Calculated properties

At the MS-B86bl level, SrCaAu2P2 (Imm2) shows a cell volume per atom of 22.4 Å³ per atom.
At the optB88-vdW level, TaV₂SiC₄ (P3m1, trigonal) shows a cell volume per atom of 11.9 Å³ per atom.
According to PBEsol, magnesium orthogermanate (Mg₂GeO₄) (Imma, orthorhombic) (at 8 GPa) has a cell volume per atom of 9.8 Å³ per atom. As measured, Mg2GeO4 (Fd-3m) at ambient pressure has a volume of 10.01 Å³/atom (diffraction).
According to MACE-MPA-0 (machine-learned potential), RbTlSiSe₃ (P1, triclinic) has a cell volume per atom of 34.2 Å³ per atom.
According to CHGNet 0.3.0 (machine-learned potential), HfNbSi₂O₇ (C2, monoclinic) (remark: doubtful: it relaxed to a cell whose proportions differ from the given one's by over 8%) has a cell volume per atom of 12.2 Å³ per atom.
At the PET-MAD-S 1.6 (machine-learned potential) level, CaAl2Ge2 (C2/m) shows a cell volume per atom of 21.6 Å³ per atom. In experiments on CaAl2Ge2 (P-3m1), the volume is 21.68 Å³/atom (293 K, diffraction).
At the PET-OMat-S (machine-learned potential) level, Mn3HgTe4 (P1) (-3% uniaxial strain along [010]) shows a cell volume per atom of 32.8 Å³ per atom.
According to PBEsol, Mg₂Hg₄Se₅S (Cm, monoclinic) (+1.5% biaxial strain in the (100) plane) has a cell volume per atom of 27.6 Å³ per atom.
According to MACE-MPA-0 (machine-learned potential), Ba2ScTaO6 (P4/mmm) has a cell volume per atom of 14.4 Å³ per atom.
According to r2SCAN+SOC, CdSe (Fm-3m) has a cell volume per atom of 23.0 Å³ per atom. Measurements on CdSe (P63mc) find a volume of 28.05 Å³/atom (diffraction).
According to PBEsol, InGaAl₂N₄ (indium gallium aluminum nitride) (P4̄2m, tetragonal) (+1.6% biaxial strain in the (110) plane) has a cell volume per atom of 12.1 Å³ per atom.
At the PET-MAD-S 1.6+D3(BJ) (machine-learned potential) level, ZnCdSi₂As₄ (I4̄, tetragonal) shows a cell volume per atom of 22.3 Å³ per atom.
At the HSE06 level, In₂Ga₂As₃Sb (R3m, rhombohedral) shows a cell volume per atom of 27.2 Å³ per atom.
At the MS2 level, Sc2RuIn (P4/mmm) shows a cell volume per atom of 19.2 Å³ per atom. Experimentally, it has a volume of 19.23 Å³/atom (293 K, diffraction).
At the rigid-ion Morse (force field) level, SrZnO2 (Cmcm) shows a cell volume per atom of 13.9 Å³ per atom. Experimentally, SrZnO2 (Pnma) has a volume of 13.90 Å³/atom (diffraction).
At the MACE-MPA-0 (machine-learned potential) level, La₃CoSb (lanthanum cobalt antimonide) (Pm3̄m, cubic) shows a cell volume per atom of 28.9 Å³ per atom.